Within HSE06, Li4Tl2Al2SeS7 [P1] is found to have a theoretical electronic band gap of 2.9 eV. Within HSE06, CsRbAu2(110) [Amm2] (d_slab = 12.1 Å) is found to have a theoretical electronic band gap of 0.9 eV. Within r²SCAN, K2TeI2Br2 [Fmmm] is found to have a theoretical electronic band gap of 1.6 eV. Within HSE06, HfZr2Ru3Co3Al3 [Imm2] is found to have a theoretical electronic band gap of 0.7 eV. The (010) surface of TaV5C6 [C2/m] (8.9 Å film) was studied in MS1, where its theoretical electronic band gap equals 0.0 eV. Within r2SCAN+SOC, Ag6InAl(11-20) [R-3] (d_slab = 3.8 Å) is found to have a theoretical electronic band gap of 0.0 eV. Within LDA, Ti8Si2CN3 [Cm] is found to have a theoretical electronic band gap of 0.0 eV. Within WC, HfVGe(001) [P4/nmm] (d_slab = 7.2 Å) is found to have a theoretical electronic band gap of 0.0 eV. Within r2SCAN+rVV10, the (101) surface of Pt4Cu [I4/m] (9.8 Å film) is found to have a theoretical electronic band gap of 0.0 eV. Within PBEsol, Cs2BaI4(010) [C2/m] (d_slab = 10.1 Å) is found to have a theoretical electronic band gap of 3.4 eV. ScZrRu2(110) [Fm-3m] (d_slab = 4.5 Å) was studied in r²SCAN, where its theoretical electronic band gap equals 0.0 eV. ZnPb3Si2 [Pn-3m] was studied in TM, where its theoretical electronic band gap equals 0.0 eV. Within BLYP, LaNiGe [P4/nmm] is found to have a theoretical electronic band gap of 0.0 eV. Ga3Al2N2P3 [Cm] was studied in HSE06, where its theoretical electronic band gap equals 0.9 eV. A (010) thin film of PtPd4Bi (film thickness ~8 Å, plane indexed on the ordered lattice, Au replacing the outermost Pd atoms) was studied in HSE06, where its theoretical electronic band gap equals 0.0 eV. Within GW (G₀W₀@r2SCAN), spinel Si3N4 is found to have a theoretical electronic band gap of 5.1 eV. In the lab, Si3N4 (Fd-3m) shows a band gap of 4.8 eV (cubic spinel, powder, soft X-ray absorption and emission spectroscopy). Within HSE12, a (001) thin film of Nb (ca. 14 Å thick, outermost niobium exchanged for molybdenum) is found to have a theoretical electronic band gap of 0.0 eV. Within HSE06, the (010) surface of MgPdF4 [Cmmm] (6.7 Å film) (remark: doubtful) is found to have a theoretical electronic band gap of 1.1 eV. A (100) thin film of Mn5Ge (ca. 7 Å thick, outermost manganese exchanged for iron) was studied in r²SCAN, where its theoretical electronic band gap equals 0.0 eV. In2Ga2PSb3 [R-3m] was studied in HSE06, where its theoretical electronic band gap equals 0.0 eV. HfVSe3Te [Cm] was studied in HSE06+D3(BJ), where its theoretical electronic band gap equals 0.0 eV. Ga8Al3(100) [C2/m] (d_slab = 12.8 Å) was studied in HSE06, where its theoretical electronic band gap equals 0.0 eV. wurtzite BP(10-10) [P6_3mc] (d_slab = 13.8 Å) was studied in r2SCAN+D4, where its theoretical electronic band gap equals 0.7 eV. Experimentally, bulk BP (adamantine, F-43m) has a band gap of 2.0 eV (300 K). Within HSE06, a (110) film of YInBi2 (about 9 Å thick, with Sc for the outermost Y) is found to have a theoretical electronic band gap of 0.0 eV. Cs2Po5 [C2/m] was studied in vdW-DF-C09, where its theoretical electronic band gap equals 0.0 eV. RhSn4(110) [Ccce] (d_slab = 11.1 Å) was studied in LDA, where its theoretical electronic band gap equals 0.0 eV. Within MS2, Cs2MgI4(100) [I4/mmm] (d_slab = 14.5 Å) is found to have a theoretical electronic band gap of 2.8 eV. Within r²SCAN, Sc4TiN4 [I4/m] is found to have a theoretical electronic band gap of 0.0 eV. Within HSE06, Ag2ZrCl6 [R-3] is found to have a theoretical electronic band gap of 4.1 eV. Within HISS, MgScRhPd(110) [F-43m] (d_slab = 11.2 Å) is found to have a theoretical electronic band gap of 0.0 eV. Within HSE06, GdPtSi [I4_1md] is found to have a theoretical electronic band gap of 0.0 eV. PbB2Se4 [I422] was studied in HISS+SOC, where its theoretical electronic band gap equals 1.8 eV.